Computed values

* La$_{2}$NiZnS$_{6}$ [R$\bar{3}$]: SevenNet-0 (machine-learned potential) volume per atom 19.9 Å³/atom
* CoPt$_{2}$Fe [P4/mmm]: EAM (force field) volume per atom 12.9 Å³/atom
* GeSi$_{5}$ [C2/m], -2% strain applied along the [010] axis: Tersoff (force field) volume per atom 20.2 Å³/atom
* rhombohedral barium metatitanate, +1% strain applied along the [0001] axis: MACE-MPA-0 (machine-learned potential) volume per atom 13.6 Å³/atom; vs lab value: unstrained BaTiO3 (R3m): volume 12.84 Å³/atom (diffraction)
* cubic perovskite AlBiO3 [Pm-3m], at 10 GPa: DFT-PBE volume per atom 10.4 Å³/atom
* cubic barium difluoride [Fm$\bar{3}$m]: PET-OMAD-S (machine-learned potential) volume per atom 19.5 Å³/atom; vs lab value: volume 19.86 Å³/atom (diffraction)
* L12-ordered PtFe$_{3}$: PET-OMat-S (machine-learned potential) volume per atom 13.1 Å³/atom; vs lab value: volume 12.97 Å³/atom (diffraction)
* GeSiO$_{4}$ [C2], -1.6% equibiaxial strain in (001): SevenNet-l3i5 (machine-learned potential) volume per atom 15.8 Å³/atom
* Rb$_{3}$ScCl$_{6}$ [Fm$\bar{3}$m]: DFT-r2SCAN volume per atom 33.9 Å³/atom; vs lab value: volume 30.52 Å³/atom (293 K, diffraction)
* In$_{2}$SeS [Pm]: PET-OMat-S+D3(BJ) (machine-learned potential) volume per atom 27.9 Å³/atom
* Ni$_{4}$GeSi$_{3}$ [R3], +1.2% equibiaxial strain in (0001): PET-OMat-S (machine-learned potential) volume per atom 12.0 Å³/atom
* Li$_{6}$PAs [P$\bar{6}$m2], +1.5% equibiaxial strain in (10$\bar{1}$0): DFT-PBE volume per atom 15.9 Å³/atom
* InGaPSb [P3m1]: DFT-PBE volume per atom 28.3 Å³/atom
* Mg$_{2}$Al$_{5}$ [I4/mmm], +1.2% strain applied along the [110] axis: DFT-PBEsol volume per atom 17.8 Å³/atom
* Ba$_{3}$In$_{2}$O$_{6}$ [I4/mmm], -1.2% strain applied along the [001] axis: MACE-MPA-0 (machine-learned potential) volume per atom 18.0 Å³/atom; vs lab value: unstrained Ba3In2O6 (I4/mmm): volume 17.29 Å³/atom (diffraction)
* PdPt3O3Te [Pm]: MACE-MPA-0 (machine-learned potential) (remark: doubtful: it relaxed to a cell whose proportions differ from the given one's by over 8%) volume per atom 15.6 Å³/atom
* Cd$_{3}$SeTe$_{2}$ [P3m1], P = 1.5 GPa: DFT (LDA) volume per atom 30.3 Å³/atom
* C15 ZrMn$_{2}$: PET-OMat-S (machine-learned potential) volume per atom 14.5 Å³/atom
* CdSn$_{4}$SeTe$_{4}$ [I4mm]: PET-MAD-S 1.6 (machine-learned potential) volume per atom 30.7 Å³/atom
* Pb$_{5}$STe$_{4}$ [I4/mmm], P = 2 GPa: PET-OMat-S (machine-learned potential) volume per atom 32.4 Å³/atom
* Lu$_{2}$Zn$_{17}$ [R$\bar{3}$m], +1.6% equibiaxial strain in (0001): PET-OMAD-S (machine-learned potential) volume per atom 15.3 Å³/atom; vs lab value: unstrained Lu2Zn17 (R-3m): volume 15.85 Å³/atom (diffraction)
* GeSi11 [P-4m2]: DFT-r2SCAN volume per atom 20.3 Å³/atom
* In$_{4}$SbAs$_{2}$P [P$\bar{4}$2m]: PBE+D3 volume per atom 30.0 Å³/atom
* CaBe2As2 [P-3m1], -1% uniaxial strain along [0001]: PET-OMAD-S+D3(BJ) (machine-learned potential) volume per atom 16.5 Å³/atom
* W$_{2}$Re$_{2}$S$_{7}$Se [P3m1]: PBE+D3(BJ) volume per atom 17.4 Å³/atom
* GaIn$_{2}$N$_{3}$ [P3m1]: CHGNet 0.3.0+D3(BJ) (machine-learned potential) volume per atom 14.2 Å³/atom
* skutterudite iridium triantimonide: LAK volume per atom 26.4 Å³/atom; vs lab value: volume 24.73 Å³/atom (diffraction)
* B2 NiMn [Pm$\bar{3}$m]: DFT-PBE volume per atom 12.4 Å³/atom; vs lab value: volume 13.23 Å³/atom (diffraction)
* Ta3VO10 [Pm], -2% uniaxial strain along [010]: DFT-PBE volume per atom 13.6 Å³/atom
* lead zirconate titanate 50/50 [P4/mmm], P = 10 GPa: MACE-MPA-0 (machine-learned potential) volume per atom 13.0 Å³/atom
* indium mononitride: DFT-PBE volume per atom 16.1 Å³/atom; vs lab value: volume 15.39 Å³/atom (diffraction)
* gallium monophosphide, +0.8% equibiaxial strain in (001): PBE+D3 volume per atom 21.1 Å³/atom; vs lab value: unstrained GaP (F-43m): volume 20.24 Å³/atom (diffraction)